DFT results

When IrCo2 (Immm) is calculated with DFT-PBE, the total magnetic moment per atom is 0.00 μB per atom. When KLaSn2Te6 (No. 123) is calculated with DFT-PBEsol, the volume is 36.3 A^3/atom. When PbZn3Se2Te2 (Cm) (+1.2% biaxial strain in the (010) plane) is calculated with DFT-PBEsol, the longest center-to-vertex distance in the Se coordination polyhedron is 2.473 Å and the ε_⊥ (normal to the (010) plane) is -0.926 %. We ran PET-OMAD-S (machine-learned potential) on Ag6GaSb (No. 187) and found that its bulk modulus K is 95 GPa. We ran DFT-PBE on LaVO2S (No. 123) (remark: not the ground state) and found that its enthalpy of formation is -2.19 eV/atom. We ran DFT-PBEsol on ordered Zr0.75Ti0.25O2 (No. 38) (under 8 GPa pressure) and found that its CBM effective mass is 1.16 m_e. We ran DFT-PBE on Ga3InO6 (R3) and found that its volume is 10.8 A^3/atom. When As2GaN3 (No. 156) is calculated with BLYP (remark: doubtful: it includes the strain energy of another functional's geometry), the enthalpy of formation is 0.42 eV/atom. We ran SevenNet-0 (machine-learned potential) on Mo4MnFeB4 (P4/m) (+1% biaxial strain in the (001) plane) and found that its E_strain is 1.746 meV per atom and its average in-plane normal stress (+ tensile, − compressive) is 2.775 GPa. We ran SevenNet-l3i5 (machine-learned potential) on LiFeS2O8 (No. 12) (under biaxial strain of +0.75% in the (100) plane) and found that its E_strain is 0.338 meV per atom and its average in-plane normal stress (+ tensile, − compressive) is 0.589 GPa. When CaV2O6 (No. 12) (under 1.5 GPa pressure) is calculated with DFT-PBE (remark: without LO-TO splitting), the highest phonon wavenumber at q = 0 (without LO–TO splitting) is 975 cm-1. When CaV2O6 (C2/m) at ambient pressure is measured, the highest zone-centre phonon is 958 cm⁻¹ (powder, Raman spectroscopy). We ran DFT-PBE on LaLuTa2O8 (C2) and found that its volume is 13.0 A^3/atom. When stishovite (SiO2) is calculated with PET-OMat-S (machine-learned potential), the elastic stiffness constant C44 is 228.8 GPa, the Hill-averaged Poisson ratio is 0.204, the speed of sound (longitudinal, polycrystalline) is 11.29 km/s, the aggregate shear-wave velocity V_S is 6.886 km/s and the Θ_D (elastic) is 1130 K. In experiments on SiO2 (P42/mnm), the C44 is 252 GPa (stishovite (rutile structure), 298 K), the Poisson's ratio is 0.204 (ultrasonic sound velocities), the longitudinal speed of sound is 11.771 km/s (stishovite, single crystal, 298 K, Hill average from single-crystal constants, Brillouin scattering), the transverse speed of sound is 7.405 km/s (stishovite, single crystal, 298 K, Hill average from single-crystal constants, Brillouin scattering) and the Debye temperature is 1183 K (single crystal, from elastic constants, mean sound speed from measured single-crystal elastic constants). When Sr2CaHf3O9 (No. 123) is calculated with r²SCAN+D3(BJ)-ATM, the volume is 13.8 A^3/atom. When ordered KSn0.5Ge0.5Cl3 (No. 6) (under biaxial strain of -1.5% in the (100) plane) is calculated with LAK, the calculated minimum direct energy gap is 3.561 eV. When TaNbC2 (R-3m) (+1.5% biaxial strain in the (0001) plane) is calculated with DFT-PBE, the softest optical mode frequency at q = 0 (negative if unstable) is 92.86 cm-1. When ordered Y5Ge1.5Si1.5 (No. 189) (uniaxial [0001] strain of -2.25%, laterally clamped) is calculated with PET-OMAD-S (machine-learned potential), the E_strain is 4.202 meV per atom and the stress along the uniaxial loading direction (positive for tension) is -2.516 GPa. We ran vdW-DF-cx on ordered W0.25Mo0.75S2 (No. 8) (+2% [010] uniaxial strain) and found that its E_strain is 4.519 meV per atom and its stress along the uniaxial loading direction (positive for tension) is 4.068 GPa. We ran DFT (LDA) on TlSe-type TlInTe2 and found that its volume is 30.1 A^3/atom. Measurements on it find a volume of 32.28 Å³/atom (diffraction). We ran SevenNet-l3i5 (machine-learned potential) on TiSiO4 (No. 3) (+3% [001] uniaxial strain) (remark: without LO-TO splitting) and found that its highest phonon wavenumber at q = 0 (without LO–TO splitting) is 1089 cm-1. When MgMn4O8 (No. 166) (FM state) is calculated with DFT-PBEsol, the a is 5.591 Å, the unit-cell parameter c is 14.91 Å, the crystal density is 4.592 g/cm³ and the mean nearest-neighbor separation is 1.923 Å. We ran PET-OMat-S (machine-learned potential) on Au3In5Sn3Sb (Amm2) and found that its volume is 27.3 A^3/atom. When Zn2SnGeO6 (R3) is calculated with DFT (r2SCAN), the volume is 10.7 A^3/atom. When CdS (No. 216) (same cell size and shape as CdSe) is calculated with DFT (LDA), the calculated band gap is 0.59 eV. Experiment gives unstrained CdS (sphalerite, F-43m) a band gap of 2.42 eV (298 K).